DFT results

DFT-r2SCAN predicts that DyTa7O19 (#188) has a mean atomic volume of 12.3 Å^3/atom. DFT-r2SCAN predicts that Ca3Mg2Cu (#63) has a mean atomic volume of 28.7 Å^3/atom. DFT-r2SCAN predicts that La2Mg5Ag5 (#47) has a mean atomic volume of 22.6 Å^3/atom. DFT-r2SCAN predicts that Cs(NH3)NH2 (Pnma) has a mean atomic volume of 12.1 Å^3/atom. DFT-r2SCAN predicts that MgAg2In (Fm-3m) has a mean atomic volume of 18.7 Å^3/atom. DFT-r2SCAN gives La2TiIr4Si3 (#115) a mean atomic volume of 18.0 Å^3/atom. DFT-r2SCAN predicts that BaMg4Ag2 (#136) has a mean atomic volume of 24.9 Å^3/atom. DFT-r2SCAN predicts that CuAl (#8) has a mean atomic volume of 13.1 Å^3/atom. Experimentally, CuAl (C2/m) has a volume of 14.03 Å³/atom (diffraction). DFT-r2SCAN gives Co8Pt (I4/mmm) a mean atomic volume of 11.4 Å^3/atom. DFT-r2SCAN gives MgPd2In2 (P4/mbm) a mean atomic volume of 18.6 Å^3/atom. r2SCAN+U+rVV10 gives CsErMnCl6 (#149) a mean atomic volume of 33.0 Å^3/atom. DFT-r2SCAN predicts that Sc5Co2In2Ga (P4/mbm) has a mean atomic volume of 19.5 Å^3/atom. DFT-r2SCAN gives Ca5Ge2N6 (#12) a mean atomic volume of 14.9 Å^3/atom. r2SCAN+rVV10 predicts that BiIn2GaS6 (#15) has a mean atomic volume of 25.0 Å^3/atom. DFT-r2SCAN predicts that Sc5Ga4 (#12) has a mean atomic volume of 20.4 Å^3/atom. r2SCAN+rVV10 predicts that Tl2TiCl6 (#225) has a mean atomic volume of 25.4 Å^3/atom. DFT-r2SCAN gives La4YSc (#65) a mean atomic volume of 35.1 Å^3/atom. DFT-r2SCAN gives LiYb2Cl5 (#15) a mean atomic volume of 21.8 Å^3/atom. r2SCAN+rVV10 predicts that TlBaTaS4 (P21/m) has a mean atomic volume of 29.6 Å^3/atom. DFT-r2SCAN gives Fe7Co (#123) a mean atomic volume of 11.6 Å^3/atom. DFT-r2SCAN gives HfZr5In3 (#193) a mean atomic volume of 22.2 Å^3/atom. DFT-r2SCAN gives CaMg9Pt2 (#141) a mean atomic volume of 21.4 Å^3/atom. DFT-r2SCAN predicts that Pd3Sn2S2 (I213) has a mean atomic volume of 19.9 Å^3/atom. DFT-r2SCAN predicts that Sc3Ag4Si4 (#71) has a mean atomic volume of 18.0 Å^3/atom. r2SCAN+rVV10 predicts that Rb2NaCu2Br6 (#12) has a mean atomic volume of 31.3 Å^3/atom. r2SCAN+U+rVV10 predicts that RbNaVI6 (#149) has a mean atomic volume of 42.2 Å^3/atom. DFT-r2SCAN gives BaIn2 (#194) a mean atomic volume of 33.2 Å^3/atom. DFT-r2SCAN predicts that PrRh3B2 (#191) has a mean atomic volume of 13.5 Å^3/atom. As measured, it has a volume of 13.37 Å³/atom (diffraction). DFT-r2SCAN gives La21Cr8Sn7C12 (#160) a mean atomic volume of 24.1 Å^3/atom. DFT-r2SCAN gives HfNiAl2 (#63) a mean atomic volume of 15.3 Å^3/atom. DFT-r2SCAN predicts that Na(ClO2)F2 (Cmcm) has a mean atomic volume of 15.1 Å^3/atom. r2SCAN+rVV10 gives köttigite (Zn3(AsO4)2·8H2O) a mean atomic volume of 8.2 Å^3/atom.